{"compound": "InAl3O6", "space_group": "R3, #146", "system": "N_{O} (4-fold site), N doping level: 16.7%", "method": "DFT-HSE06", "computed energy separation between the highest filled and lowest empty states [eV]": 2.175, "cell spin magnetic moment [μB]": 1, "maximum local spin moment [μB]": 0.562}
{"compound": "KLi4NbO5", "space_group": "P-1, #2", "method": "DFT-PBE", "remark": "doubtful: it includes the strain energy of another functional's geometry", "heat of formation [eV atom⁻¹]": -2.20}
{"compound": "AgTe3", "space_group": "Im-3m", "method": "DFT-PBE", "volume per atom [Å³ per atom]": 29.0, "measured": "AgTe3 (R3m): volume = 28.44 Å³/atom (diffraction)"}
{"compound": "Li8S3O", "space_group": "Pm-3m, #221", "method": "DFT-PBE", "remark": "doubtful: the cell and its end members may not have kept one structure", "mixing energy relative to Li2O and Li2S in the Fm-3m structure [meV per atom]": 78.17}